With AM05, we obtain for tetragonal FeRu<sub>4</sub>In<sub>5</sub> (P4/mmm) (under 2.5 GPa) a density of states within about 0.2 eV of the Fermi level of 1.105 states/eV per atom, a spin polarisation near the Fermi level of -27.16 % and a largest spin moment on one atom of 2.081 μB.
Calculations on rhombohedral Ag<sub>4</sub>Co<sub>3</sub>IrTe<sub>8</sub> (R-3m) (-3% biaxial strain parallel to (0001)) with DFT-HSE06 yield a computed band gap of 0.0 eV.
Measurements on ScNbO4 (P2/c) find an optical gap of 4.8 eV (from a fit with excitons, not a Tauc plot, at room temperature, by diffuse reflectance, on a powder). With DFT-HSE06, we obtain for tetragonal ScNbO<sub>4</sub> (scandium orthoniobate) (I4<sub>1</sub>/a) a computed smallest direct gap of 5.327 eV and an energy relative to the P-4m2 structure of -115.6 meV/atom.
Calculations on trigonal NbSn<sub>2</sub>Se<sub>4</sub>Te<sub>2</sub> (P3m1) with HSE06+D3(BJ) (remark: doubtful: it includes the strain energy of another functional's geometry) yield an energy of formation of -0.2 eV per atom.
Calculations on a sheet of ScGeBiTe4 (+0.5% biaxial strain in its plane) with mTASK yield a mean electron mass of 0.53 electron masses.
Calculations on rhombohedral CaLa<sub>2</sub>CoO<sub>6</sub> (R-3) with GAM yield a net moment of 0.1 μB per atom.
With DFT-HSE06, we obtain for tetragonal AgAuGa<sub>2</sub>Se<sub>4</sub> (I-4) (uniaxial [100] strain of +1.5%) a lattice constant c of 11.10 Å, a density of 6.341 g/cm³, a mean distance to the nearest neighbour of 2.482 Å, a shortest distance from Ag to its first shell of neighbours of 2.655 Å, a longest distance from Ag to its first shell of neighbours of 2.656 Å and a mean transverse strain of -0.598 %.
Calculations on C2CdN2Se2 (P21/c) with PET-MAD-S 1.6+D3(BJ) (machine-learned potential) yield a volume of 20 Å³ per atom.
With DFT-PBEsol, we obtain for tetragonal InGaBi<sub>2</sub> (I-42d) (+3.6% biaxial strain parallel to (001)) a density of states within about 0.2 eV of the Fermi level of 0.104 states/eV per atom, an energy relative to the unstrained cell of 12.43 meV/atom and a mean in-plane stress, positive in tension of 1.601 GPa.
Calculations on orthorhombic CuAu<sub>5</sub>In<sub>2</sub> (Pmm2) (+1% biaxial strain parallel to (010)) with DFT-r2SCAN yield a longest distance from In to its first shell of neighbours of 3.056 Å and a strain normal to the (010) plane of -1.515 %.
Calculations on triclinic C<sub>10</sub>HgMn<sub>2</sub>O<sub>10</sub> (P-1) (+4.5% (010) biaxial strain, out-of-plane dimension fixed) with rVV10 yield a lowest optical phonon at the zone centre (negative if imaginary) of 36.41 cm⁻¹.
Calculations on tetragonal MgMnSi (P4/nmm) (uniaxial [001] strain of -1.2%) with MVS yield a net moment of 0.9 μB per atom.
With PET-OMat-S (machine-learned potential), we obtain for monoclinic Fe<sub>3</sub>Co<sub>4</sub>Pd (Pm) (-0.75% biaxial strain parallel to (001)) a volume of 12 Å³ per atom.
With DFT-r2SCAN, we obtain for trigonal PtCo<sub>4</sub>Ni<sub>3</sub> (P3m1) a net moment of 1.2 μB per atom.
As measured, unstrained Ba3In2O6 (I4/mmm) has a volume of 17.33 Å³/atom (diffraction). Calculations on tetragonal Ba<sub>3</sub>In<sub>2</sub>O<sub>6</sub> (I4/mmm) (-0.8% biaxial strain parallel to (001)) with DFT-PBEsol yield a volume of 17 Å³ per atom.
With DFT-PBEsol, we obtain for cubic Cs<sub>2</sub>SeI<sub>6</sub> (Fm-3m) a shear modulus (Hill average) of 6.30 GPa, a Young's modulus (Hill average) of 16.17 GPa, an elastic constant C11 of 17.87 GPa, an elastic constant C12 of 9.66 GPa and an elastic constant C44 of 8.40 GPa.
Calculations on Mg4ZnTe5 (R-3m) with vdW-DF-C09 yield a volume of 26 Å³ per atom.
With r2SCAN+rVV10, we obtain for rhombohedral SnSi<sub>5</sub>C<sub>6</sub> (R3) (uniaxial [0001] strain of -2%) a hole mass (harmonic mean over directions) of 0.753 m_e.
With PBEsol+DMFT, we obtain for RuFeNi4 (Pmmm) a largest lasting moment of a d shell in the paramagnet of 2.365 μB and a largest instantaneous moment of a d shell of 2.656 μB.
Calculations on tetragonal HfReIr<sub>2</sub>Co<sub>2</sub>Al<sub>2</sub> (P-4m2) with DFT-PBEsol yield a density of states within about 0.2 eV of the Fermi level of 0.783 states/eV per atom, a spin polarisation near the Fermi level of 16.38 % and a largest spin moment on one atom of 0.287 μB.
Calculations on CaSiF6 (R-3) with EV93 (remark: doubtful) yield a hole mass (harmonic mean over directions) of 7.767 m_e.
With DFT-PBEsol, we obtain for BiNbO4 (Cmcm) a median energy of the optical transitions of 6.633 eV.
Calculations on monoclinic Co<sub>2</sub>PdPtFe<sub>8</sub> (C2/m) with DFT-PBEsol yield a mean distance from the Fe site to its 12 nearest neighbours of 2.603 Å.
With DFT-HSE06, we obtain for tetragonal BaCaZrTiO<sub>6</sub> (P4mm) (in the BaPbZrTiO<sub>6</sub> lattice) a computed band gap of 3.0 eV.